Computed values

NaIn<sub>2</sub>Br<sub>3</sub> (Immm), ordered variant in Immm; HSE06; cell parameter a 4.436 Å; lattice parameter b 6.482 Å; unit-cell parameter c 14.20 Å; density 4.005 g/cm3; mean distance to the closest neighbouring atom 3.122 Å
CdHg3S4 (R3m), +1.2% uniaxial strain along [11-20]; r²SCAN; cell parameter a 4.184 Å; unit-cell parameter c 40.88 Å; density 6.710 g/cm3; mean distance to the closest neighbouring atom 2.564 Å; shortest S nearest-neighbour distance 2.553 Å; maximum distance from S to its first-shell neighbors 2.577 Å
ZrRuSi (P-62m); r²SCAN; cell parameter a 6.680 Å; unit-cell parameter c 3.697 Å; density 7.683 g/cm3; mean distance to the closest neighbouring atom 2.579 Å; shortest Zr nearest-neighbour distance 2.731 Å; maximum distance from Zr to its first-shell neighbors 3.038 Å [experiment: a = 6.684, c = 3.672 Å (diffraction)]
ZnTe (P6422), at 2 GPa; HSE06; cell parameter a 4.258 Å; unit-cell parameter c 9.632 Å; density 6.357 g/cm3; mean distance to the closest neighbouring atom 2.666 Å; shortest Zn nearest-neighbour distance 2.666 Å; maximum distance from Zn to its first-shell neighbors 2.666 Å [experiment: ZnTe (cubic, F-43m) at ambient pressure: density = 5.51 g/cm³ (298 K)]
chalcostibite CuSbS<sub>2</sub>, -2.4% strain applied along the [010] axis; HSE06; cell parameter a 6.074 Å; lattice parameter b 3.711 Å; unit-cell parameter c 14.71 Å; density 4.998 g/cm3; mean distance to the closest neighbouring atom 2.345 Å; shortest Sb nearest-neighbour distance 2.428 Å [experiment: CuSbS2 (Pnma): a = 6.016, b = 3.797, c = 14.499 Å (diffraction, on the paper's own axes); unstrained CuSbS2 (chalcostibite, Pnma): density = 4.95 g/cm³ (natural mineral)]
ordered Mg<sub>0.5</sub>Zn<sub>0.5</sub>MoN<sub>2</sub> (P-3m1), -2.4% strain applied along the [0001] axis; r²SCAN; cell parameter a 2.912 Å; unit-cell parameter c 10.57 Å; density 7.220 g/cm3; mean distance to the closest neighbouring atom 2.126 Å; shortest Mo nearest-neighbour distance 2.112 Å; maximum distance from Mo to its first-shell neighbors 2.122 Å
Pt<sub>3</sub>Ge (I4/mcm), at 9 gigapascals; r²SCAN; cell parameter a 5.460 Å; unit-cell parameter c 7.920 Å; density 18.51 g/cm3; mean distance to the closest neighbouring atom 2.543 Å; shortest Ge nearest-neighbour distance 2.481 Å; maximum distance from Ge to its first-shell neighbors 3.085 Å
Ti<sub>3</sub>MnPd<sub>4</sub> (P4/mmm), -0.8% (001) biaxial strain; r²SCAN; cell parameter a 3.083 Å; unit-cell parameter c 12.39 Å; density 8.797 g/cm3; mean distance to the closest neighbouring atom 2.618 Å; shortest Pd nearest-neighbour distance 2.623 Å; maximum distance from Pd to its first-shell neighbors 3.311 Å
LaPtAlGe (Cmcm); r²SCAN; cell parameter a 4.345 Å; lattice parameter b 17.98 Å; unit-cell parameter c 4.313 Å; density 8.547 g/cm3; mean distance to the closest neighbouring atom 2.682 Å; shortest Ge nearest-neighbour distance 2.466 Å
pyrochlore Lu<sub>2</sub>Mn<sub>2</sub>O<sub>7</sub>, at 4 gigapascals; r²SCAN; cell parameter a 9.760 Å; density 8.171 g/cm3; mean distance to the closest neighbouring atom 1.953 Å; mean Mn-site bond distance (CN = 6) 1.893 Å [experiment: Lu2Mn2O7 (Fd-3m) at ambient pressure: a = 9.803 Å (powder, X-ray diffraction)]
Si2H2Cl4 (P21/c), at 3 GPa; HSE06+D3; cell parameter a 6.772 Å; lattice parameter b 6.051 Å; unit-cell parameter c 7.924 Å; density 2.126 g/cm3; mean distance to the closest neighbouring atom 1.749 Å; shortest Si nearest-neighbour distance 1.465 Å
C<sub>4</sub>H<sub>5</sub>NO<sub>4</sub>S (P-1); HSE06+D3; cell parameter a 6.394 Å; lattice parameter b 7.336 Å; unit-cell parameter c 7.552 Å; density 1.796 g/cm3; mean distance to the closest neighbouring atom 1.201 Å; shortest N nearest-neighbour distance 1.047 Å [experiment: a = 6.331, b = 7.472, c = 7.715 Å (150 K, X-ray diffraction, on the paper's own axes)]
AgBi3S5 (C2/m), -1.5% biaxial strain in the (100) plane; r²SCAN; cell parameter a 13.73 Å; lattice parameter b 3.977 Å; unit-cell parameter c 16.35 Å; density 6.685 g/cm3; mean distance to the closest neighbouring atom 2.626 Å; shortest S nearest-neighbour distance 2.531 Å [experiment: AgBi3S5 (C2/m): a = 13.305, b = 4.042, c = 16.417 Å (X-ray diffraction, on the paper's own axes); unstrained AgBi3S5 (pavonite, C2/m): density = 6.8 g/cm³ (synthetic)]
Cu<sub>2</sub>CdSnS<sub>2</sub>Se<sub>2</sub> (P1), ordered P1 structure with 67% unlike-atom pairs; r²SCAN; cell parameter a 5.659 Å; lattice parameter b 5.663 Å; unit-cell parameter c 6.972 Å; density 5.276 g/cm3; mean distance to the closest neighbouring atom 2.377 Å
C<sub>7</sub>H<sub>8</sub>O<sub>2</sub>Te (P-1); r2SCAN+D3(BJ); cell parameter a 7.758 Å; lattice parameter b 7.978 Å; unit-cell parameter c 8.010 Å; density 2.194 g/cm3; mean distance to the closest neighbouring atom 1.202 Å; shortest O nearest-neighbour distance 1.238 Å
Fr3CuAg2Bi2 (C2/m), C2/m order with 67% unlike pairs; PBEsol; cell parameter a 11.64 Å; lattice parameter b 6.691 Å; unit-cell parameter c 8.733 Å; density 7.569 g/cm3; mean distance to the closest neighbouring atom 3.137 Å
ZnO (P3m1), -1.2% strain applied along the [11-20] axis; r²SCAN; cell parameter a 3.237 Å; unit-cell parameter c 13.18 Å; density 5.706 g/cm3; mean distance to the closest neighbouring atom 1.973 Å; shortest O nearest-neighbour distance 1.972 Å; maximum distance from O to its first-shell neighbors 1.976 Å [experiment: unstrained ZnO (P63mc): density = 5.6 g/cm³ (pigment)]
Hf<sub>4</sub>MgN<sub>2</sub>S (P-6m2); r²SCAN; cell parameter a 3.267 Å; unit-cell parameter c 13.55 Å; density 10.58 g/cm3; mean distance to the closest neighbouring atom 2.399 Å
VCo (Pm-3m), -1.5% strain applied along the [111] axis; PBEsol; cell parameter a 2.852 Å; density 7.871 g/cm3; mean distance to the closest neighbouring atom 2.437 Å; shortest V nearest-neighbour distance 2.437 Å; maximum distance from V to its first-shell neighbors 2.480 Å; average Poisson strain 0.467 %
C<sub>10</sub>H<sub>18</sub>Br<sub>2</sub>N<sub>4</sub>S<sub>2</sub>Sn (P-1); r2SCAN+D3(BJ); cell parameter a 6.948 Å; lattice parameter b 7.255 Å; unit-cell parameter c 8.602 Å; density 2.155 g/cm3; mean distance to the closest neighbouring atom 1.216 Å; shortest Br nearest-neighbour distance 2.358 Å [experiment: a = 8.641, b = 7.236, c = 7.337 Å (293 K, X-ray diffraction, on the paper's own axes)]
SrCaCu2As2 (P-3m1), +0.75% uniaxial strain along [0001]; r²SCAN; cell parameter a 4.202 Å; unit-cell parameter c 8.317 Å; density 5.284 g/cm3; mean distance to the closest neighbouring atom 2.680 Å; shortest Ca nearest-neighbour distance 3.118 Å; maximum distance from Ca to its first-shell neighbors 3.136 Å
Ti<sub>4</sub>RuCu<sub>3</sub> (Pmm2); r²SCAN; cell parameter a 3.119 Å; lattice parameter b 6.243 Å; unit-cell parameter c 5.901 Å; density 6.983 g/cm3; mean distance to the closest neighbouring atom 2.562 Å
MgCu2F12 (P-4m2), at 2 GPa; r2SCAN+D3(BJ); cell parameter a 5.520 Å; unit-cell parameter c 5.923 Å; density 3.490 g/cm3; mean distance to the closest neighbouring atom 1.802 Å; shortest Cu nearest-neighbour distance 1.735 Å; maximum distance from Cu to its first-shell neighbors 1.785 Å
SbSeI (Pnma); r2SCAN+D3(BJ); cell parameter a 8.836 Å; lattice parameter b 4.139 Å; unit-cell parameter c 10.53 Å; density 5.653 g/cm3; mean distance to the closest neighbouring atom 2.792 Å; shortest Se nearest-neighbour distance 2.620 Å [experiment: a = 8.708, b = 4.131, c = 10.422 Å (on the paper's own axes), density = 5.8 g/cm³ (single crystal)]